DFT results

Bi substituting for Se in Zn3Se2Te (space group I-4m2) (1 in 10) was studied in r2SCAN, where its lattice constant a equals 4.169 Å, its lattice constant c equals 17.34 Å, its mean distance from the doped site to its 4 nearest neighbours equals 2.672 Å and its change in volume per atom equals 2.102 %.
Within r2SCAN, Hg substituting for Ga (3-fold site) in Ga2AlN2P (space group P63mc) (6.25% Hg) is found to have a lattice constant a of 3.363 Å, a lattice constant c of 16.92 Å, a mean distance from the doped site to its 3 nearest neighbours of 2.289 Å and a change in volume per atom of 1.097 %.
Within r2SCAN, a Sr-on-Y substitution (site 1 of 2) in Y$_{6}$PAs$_{5}$ (space group C2/m, No. 12) (on 1 of 18 sublattice sites) is found to have a lattice constant a of 7.139 Å, a lattice constant b of 12.36 Å, a lattice constant c of 7.131 Å, a mean distance from the doped site to its 6 nearest neighbours of 3.010 Å and a change in volume per atom of 1.337 %.
Pt$_{2}$ZrS$_{6}$ (space group C2/m, No. 12) was studied in HSE06+D3, where its lattice constant a equals 13.39 Å, its lattice constant b equals 3.566 Å, its lattice constant c equals 7.966 Å, its density equals 6.118 g/cm³, its mean distance to the nearest neighbour equals 2.397 Å and its β of the conventional cell equals 106.0 °.
Within r2SCAN, a Bi-on-Sn substitution in SnTe$_{3}$ (space group P4/mmm, No. 123) (on 1 of 8 sublattice sites) is found to have a lattice constant a of 4.513 Å, a lattice constant c of 6.392 Å, a mean distance from the doped site to its 6 nearest neighbours of 3.197 Å and a change in volume per atom of 0.313 %.
Within r2SCAN, a Cr-on-Ti substitution in γ-titanium monoaluminide (on 1 of 16 sublattice sites) is found to have a lattice constant a of 2.796 Å, a lattice constant c of 4.054 Å, a mean distance from the doped site to its 12 nearest neighbours of 2.773 Å and a change in volume per atom of -1.324 %.
A Co-on-Ni substitution in SnNiBaGe$_{2}$ (space group I4mm, No. 107) (on 1 of 5 sublattice sites) was studied in r2SCAN, where its lattice constant a equals 4.616 Å, its lattice constant c equals 10.36 Å, its mean distance from the doped site to its 5 nearest neighbours equals 2.447 Å and its change in volume per atom equals -0.180 %.
RhMnLaGe$_{2}$ (space group I-4m2, No. 119) was studied in PBEsol, where its lattice constant a equals 4.093 Å and its lattice constant c equals 10.72 Å.
Zn substituting for Cd in MgCdHg2Te4 (space group R3m) (1 in 4) was studied in r2SCAN, where its lattice constant a equals 4.612 Å, its lattice constant c equals 45.03 Å, its mean distance from the doped site to its 4 nearest neighbours equals 2.691 Å and its change in volume per atom equals -1.261 %.
Within r²SCAN+D3(BJ), an In-on-Cd substitution (site 3 of 3) in cadmium(II) iodide (CdI$_{2}$) (space group P-3m1, No. 164) (on 1 of 12 sublattice sites) is found to have a lattice constant a of 4.269 Å, a lattice constant c of 27.68 Å, a mean distance from the doped site to its 6 nearest neighbours of 3.099 Å and a change in volume per atom of 0.753 %.
Pd$_{6}$CoMn (space group P4/mmm, No. 123) was studied in r2SCAN, where its lattice constant a equals 3.855 Å and its lattice constant c equals 7.817 Å.
A Fe-on-Pd substitution in PdNa$_{2}$H$_{4}$ (space group I4/mmm, No. 139) (on 1 of 4 sublattice sites) was studied in r2SCAN, where its lattice constant a equals 5.290 Å and its mean distance from the doped site to its 4 nearest neighbours equals 1.608 Å.
A Si-on-O substitution (site 1 of 3) in tantalum(V) oxide (Ta$_{2}$O$_{5}$) (space group Pmmn, No. 59) (5% Si doping) was studied in r2SCAN, where its lattice constant a equals 3.804 Å, its lattice constant b equals 13.39 Å, its lattice constant c equals 3.902 Å, its mean distance from the doped site to its 2 nearest neighbours equals 2.052 Å and its change in volume per atom equals 2.751 %.
Within r2SCAN, Ag$_{3}$Pd$_{4}$Te (space group I4/mmm, No. 139) is found to have a lattice constant a of 4.727 Å and a lattice constant c of 12.01 Å.
Within r2SCAN, a Ni-on-Pt substitution in Ag$_{3}$Pt (space group Pm-3m, No. 221) (on 1 of 8 sublattice sites) is found to have a lattice constant a of 4.042 Å, a mean distance from the doped site to its 12 nearest neighbours of 2.824 Å and a change in volume per atom of -0.717 %.
Within r2SCAN, Ag substituting for Mg in Li2CaMgCl6 (space group R3) (1 in 4) is found to have a lattice constant a of 6.493 Å, a lattice constant c of 17.90 Å, a mean distance from the doped site to its 6 nearest neighbours of 2.606 Å and a change in volume per atom of 0.650 %.
Within r2SCAN, an In-on-Sb substitution in V$_{5}$TiSb$_{2}$ (space group P-4m2, No. 115) (on 1 of 8 sublattice sites) is found to have a lattice constant a of 4.965 Å, a lattice constant c of 4.952 Å, a mean distance from the doped site to its 12 nearest neighbours of 2.791 Å and a change in volume per atom of 0.335 %.
A Hf-on-Zr substitution in AlPdZrLi (space group F-43m, No. 216) (on 1 of 8 sublattice sites) was studied in r2SCAN, where its lattice constant a equals 6.334 Å, its mean distance from the doped site to its 8 nearest neighbours equals 2.732 Å and its change in volume per atom equals -0.252 %.
A two-dimensional crystal of Sr$_{2}$SeBr$_{2}$ was studied in HSE06, where its lattice constant a equals 4.509 Å and its height between the outermost atoms equals 6.753 Å.
Cd substituting for V in D022 VAl3 (space group I4/mmm) (1 in 9) was studied in r2SCAN, where its lattice constant a equals 3.796 Å, its lattice constant c equals 8.213 Å, its mean distance from the doped site to its 12 nearest neighbours equals 2.834 Å and its change in volume per atom equals 2.432 %.
Li substituting for Ga in IrGa4Al (space group I4/mcm) (1 in 16) was studied in r2SCAN, where its lattice constant a equals 6.426 Å, its lattice constant c equals 9.638 Å, its mean distance from the doped site to its 9 nearest neighbours equals 2.789 Å and its change in volume per atom equals -0.106 %.
Within r2SCAN, a vanadium-on-Ta substitution in Pd$_{3}$Ta$_{2}$ (space group I4/mmm, No. 139) (on 1 of 10 sublattice sites) is found to have a lattice constant a of 2.806 Å, a lattice constant c of 19.93 Å, a mean distance from the doped site to its 12 nearest neighbours of 2.766 Å and a change in volume per atom of -1.088 %.
An Al-on-In substitution in wurtzite indium(III) arsenide (on 1 of 18 sublattice sites) was studied in r2SCAN, where its lattice constant a equals 4.292 Å, its lattice constant c equals 7.051 Å, its mean distance from the doped site to its 4 nearest neighbours equals 2.490 Å and its change in volume per atom equals -1.247 %.
Within r2SCAN, an Al-on-Ga substitution in GaW$_{3}$ (space group Pm-3n, No. 223) (on 1 of 8 sublattice sites) is found to have a lattice constant a of 4.973 Å, a mean distance from the doped site to its 12 nearest neighbours of 2.777 Å and a change in volume per atom of 0.031 %.
Within PBEsol, Cu substituting for Fe (site 4 of 4) in MnFe9Co2 (space group P4/mmm) (1 in 18) is found to have a lattice constant a of 3.953 Å, a lattice constant c of 8.391 Å, a mean distance from the doped site to its 8 nearest neighbours of 2.439 Å and a change in volume per atom of 0.596 %.
A Ti-on-Ga substitution in rhombohedral lanthanum gallium oxide (space group R-3c, No. 167) (25% Ti doping) was studied in HSE06, where its lattice constant a equals 5.577 Å, its lattice constant c equals 13.27 Å, its mean distance from the doped site to its 6 nearest neighbours equals 2.019 Å and its change in volume per atom equals 1.481 %.
tribarium silicate (Ba$_{3}$SiO$_{5}$) (space group I4/mcm, No. 140) was studied in r2SCAN, where its lattice constant a equals 7.299 Å and its lattice constant c equals 11.27 Å. In experiments on it, a = 7.302, c = 11.218 Å (diffraction).
YbOs2 (space group P63/mmc) was studied in r2SCAN, where its lattice constant a equals 5.271 Å and its lattice constant c equals 8.690 Å. Experiment gives YbOs2 (P63/mmc) a = 5.268, c = 8.69 Å (MgZn2 type (C14)).
Within r2SCAN, Pt$_{4}$Sr$_{3}$Ge$_{2}$ (space group C2/m, No. 12) is found to have a lattice constant a of 11.53 Å, a lattice constant b of 4.305 Å and a lattice constant c of 9.138 Å.
Within r2SCAN, Hg$_{2}$Cd$_{4}$Se$_{3}$Te$_{3}$ (space group Pm, No. 6) is found to have a lattice constant a of 7.772 Å, a lattice constant b of 4.500 Å and a lattice constant c of 11.00 Å.
Al2O3 (space group Pbcn) was studied in r2SCAN, where its lattice constant a equals 7.018 Å, its lattice constant b equals 4.798 Å and its lattice constant c equals 4.939 Å.
Within r2SCAN, a Cl-on-Br substitution in a sheet of lanthanum(II) bromide (LaBr$_{2}$) (on 1 of 24 sublattice sites) (remark: doubtful: the cells may differ in a second way, such as a distortion that only some of them made, so their differences needn't come from the stated change) is found to have a lattice constant a of 4.133 Å, a height between the outermost atoms of 3.857 Å, a mean distance from the doped site to its 3 nearest neighbours of 2.896 Å and a change in area per atom of -0.055 %.